First-principles data

When In1 Ru1 Sc2 [P4/mmm] (pressure: 1 GPa) is calculated with r²SCAN, the lattice constant a is 3.272 Å, the lattice constant c is 7.163 Å, the density is 6.622 g/cm³, the mean distance to the nearest neighbour is 2.850 Å and the mean distance from the Ru site to its 8 nearest neighbours is 2.766 Å. As measured, In1 Ru1 Sc2 (P4/mmm) at ambient pressure has a = 3.303, c = 7.052 Å (293 K, diffraction).
We ran r²SCAN on Rb2CdF2I2 [I4/mmm] (-1.5% biaxial strain in the (001) plane) and found that its lattice constant a is 4.743 Å, its lattice constant c is 17.54 Å, its density is 4.840 g/cm³, its mean distance to the nearest neighbour is 2.693 Å, its shortest distance from Rb to its first shell of neighbours is 2.990 Å and its longest distance from Rb to its first shell of neighbours is 2.990 Å.
We ran r²SCAN on Ir1 Pt3 Rh4 [R-3m] (pressure: 1.5 GPa) and found that its lattice constant a is 5.450 Å, its lattice constant c is 13.33 Å, its density is 17.27 g/cm³, its mean distance to the nearest neighbour is 2.723 Å, its shortest distance from Rh to its first shell of neighbours is 2.723 Å and its longest distance from Rh to its first shell of neighbours is 2.725 Å.
We ran r²SCAN on Ge1 S1 Se1 [I2_12_12_1] and found that its lattice constant a is 5.708 Å, its lattice constant b is 5.915 Å, its lattice constant c is 9.296 Å, its density is 3.887 g/cm³ and its mean distance to the nearest neighbour is 2.279 Å. Experimentally, Ge1 S1 Se1 (α) has a density of 4 g/cm³.
We ran HSE on Ag2 Br6 Ge1 Sn1 [R3] (-1.5% strain applied along the [0001] axis) and found that its lattice constant a is 7.513 Å, its lattice constant c is 20.50 Å, its density is 4.407 g/cm³, its mean distance to the nearest neighbour is 2.672 Å, its shortest distance from Br to its first shell of neighbours is 2.549 Å and its longest distance from Br to its first shell of neighbours is 3.461 Å.
We ran r2SCAN+D3(BJ) on Bi2 S2 Te1 [C2/m] (+1.5% strain applied along the [100] axis) and found that its lattice constant a is 7.306 Å, its lattice constant b is 4.137 Å, its lattice constant c is 9.903 Å, its density is 6.997 g/cm³, its mean distance to the nearest neighbour is 2.843 Å and its shortest distance from S to its first shell of neighbours is 2.746 Å.
We ran r²SCAN on C3 Si4 Sn3 [R3m] (under biaxial strain of +1% in the (0001) plane) and found that its lattice constant a is 3.690 Å, its lattice constant c is 46.29 Å, its density is 4.605 g/cm³, its mean distance to the nearest neighbour is 2.068 Å, its shortest distance from Sn to its first shell of neighbours is 2.255 Å and its longest distance from Sn to its first shell of neighbours is 2.814 Å.
When Ga1 Ge1 K1 S4 [I-4] is calculated with r²SCAN, the lattice constant a is 6.602 Å, the lattice constant c is 8.332 Å, the density is 2.832 g/cm³, the mean distance to the nearest neighbour is 2.360 Å and the mean distance from S to its 2 nearest neighbours is 2.263 Å.
We ran HSE on La1 Nb2 O8 Sc1 [I-4] and found that its lattice constant a is 5.203 Å, its lattice constant c is 11.04 Å, its density is 5.529 g/cm³ and its mean distance to the nearest neighbour is 1.943 Å.
We ran GGA-PBEsol on KLi2P [R3m] and found that its lattice constant a is 4.320 Å, its lattice constant c is 17.21 Å, its density is 1.504 g/cm³ and its mean distance to the nearest neighbour is 2.620 Å.
We ran r²SCAN on RbScO2 [P63/mmc] (+2% uniaxial strain along [1-100]) and found that its lattice constant a is 3.294 Å, its lattice constant c is 12.75 Å, its density is 4.558 g/cm³, its mean distance to the nearest neighbour is 2.329 Å, its shortest distance from O to its first shell of neighbours is 2.159 Å and its longest distance from O to its first shell of neighbours is 2.194 Å. Experiment gives unstrained RbScO2 (β, P63/mmc) a = 3.25, c = 12.79 Å (X-ray diffraction).
When Cd2 Mg2 S1 Te3 [Pmm2] is calculated with HSE, the lattice constant a is 4.487 Å, the lattice constant b is 9.001 Å, the lattice constant c is 6.256 Å, the density is 4.524 g/cm³ and the mean distance to the nearest neighbour is 2.654 Å.
When Mg1 Se4 Si1 Tl2 [I-42m] is calculated with HSE, the lattice constant a is 8.150 Å, the lattice constant c is 6.565 Å, the density is 5.918 g/cm³ and the mean distance to the nearest neighbour is 2.579 Å.
When Au2 K1 P1 Se4 [I222] (pressure: 1.5 GPa) is calculated with HSE, the lattice constant a is 6.426 Å, the lattice constant b is 8.052 Å, the lattice constant c is 8.368 Å, the density is 5.983 g/cm³, the mean distance to the nearest neighbour is 2.428 Å and the shortest distance from P to its first shell of neighbours is 2.225 Å.
When 3R-MoSSe [R3m] is calculated with r2SCAN+D3(BJ), the lattice constant a is 3.237 Å, the lattice constant c is 18.91 Å, the density is 6.006 g/cm³, the mean distance to the nearest neighbour is 2.445 Å, the shortest distance from Se to its first shell of neighbours is 2.521 Å and the longest distance from Se to its first shell of neighbours is 2.521 Å.
We ran r²SCAN on PdNiGe [P4/nmm] (+1% uniaxial strain along [110]) and found that its lattice constant a is 3.624 Å, its lattice constant c is 6.193 Å, its density is 9.709 g/cm³, its mean distance to the nearest neighbour is 2.391 Å, its shortest distance from Ni to its first shell of neighbours is 2.358 Å and its longest distance from Ni to its first shell of neighbours is 2.578 Å. Measurements on unstrained PdNiGe (PbFCl type, P4/nmm) find a = 3.595, c = 6.272 Å (X-ray diffraction) and a density of 9.74 g/cm³ (X-ray density, X-ray diffraction).
We ran r²SCAN on Al1 B1 N2 [Pmc2_1] (under biaxial strain of -0.5% in the (001) plane) and found that its lattice constant a is 2.811 Å, its lattice constant b is 4.978 Å, its lattice constant c is 4.566 Å, its density is 3.421 g/cm³, its mean distance to the nearest neighbour is 1.655 Å and its shortest distance from B to its first shell of neighbours is 1.556 Å.
We ran GGA-PBEsol on Al1 As2 B2 P1 [Imm2] and found that its lattice constant a is 3.508 Å, its lattice constant b is 10.53 Å, its lattice constant c is 5.090 Å, its density is 4.053 g/cm³, its mean distance to the nearest neighbour is 2.069 Å and its shortest distance from Al to its first shell of neighbours is 2.312 Å.
When B1 Li1 O2 [I-42d] is calculated with r²SCAN, the lattice constant a is 4.175 Å, the lattice constant c is 6.541 Å, the density is 2.897 g/cm³ and the mean distance to the nearest neighbour is 1.599 Å. In the lab, it shows a = 4.196, c = 6.511 Å (γ, X-ray diffraction). In the lab, B1 Li1 O2 (P21/c) shows a density of 2.18 g/cm³.
We ran r²SCAN on As1 Ba2 O6 Sc1 [Fm-3m] and found that its lattice constant a is 8.005 Å, its density is 6.352 g/cm³, its mean distance to the nearest neighbour is 2.090 Å and its mean distance from O to its 2 nearest neighbours is 2.001 Å.
We ran HSE on CuAgHgSiTe4 [I-4] and found that its lattice constant a is 6.255 Å, its lattice constant c is 12.21 Å, its density is 6.331 g/cm³ and its mean distance to the nearest neighbour is 2.616 Å.
When Be4 Cd1 S2 Se3 [Imm2] (+3% strain applied along the [010] axis) is calculated with r²SCAN, the lattice constant a is 3.654 Å, the lattice constant b is 3.767 Å, the lattice constant c is 26.53 Å, the density is 4.089 g/cm³, the mean distance to the nearest neighbour is 2.237 Å and the shortest distance from Cd to its first shell of neighbours is 2.602 Å.
When As3 Ga2 In2 P1 [P3m1] (+2.4% strain applied along the [0001] axis) is calculated with r²SCAN, the lattice constant a is 4.093 Å, the lattice constant c is 13.95 Å, the density is 5.127 g/cm³, the mean distance to the nearest neighbour is 2.512 Å, the shortest distance from Ga to its first shell of neighbours is 2.478 Å and the longest distance from Ga to its first shell of neighbours is 2.504 Å.
When Mg2 S1 Se3 Te1 Zn3 [Cm] is calculated with HSE, the lattice constant a is 13.78 Å, the lattice constant b is 4.111 Å, the lattice constant c is 10.14 Å, the density is 4.290 g/cm³, the mean distance to the nearest neighbour is 2.468 Å and the β of the conventional cell is 120.3 °.